Calculated properties

- CuMnO2 (C2/m): MACE-MPA-0 (machine-learned potential) (remark: not the ground state) cell volume per atom 12 A^3/atom; vs expt.: volume = 11.38 Å³/atom (diffraction)
- tetragonal PZT 50/50 (Pb2ZrTiO6) (P4/mmm, tetragonal): AM05 cell volume per atom 13 A^3/atom
- cubic AgCu2In (F-43m, cubic): r²SCAN cell volume per atom 15 A^3/atom
- rock salt niobium carbide: WC cell volume per atom 11 A^3/atom; vs expt.: volume = 11.16 Å³/atom (diffraction)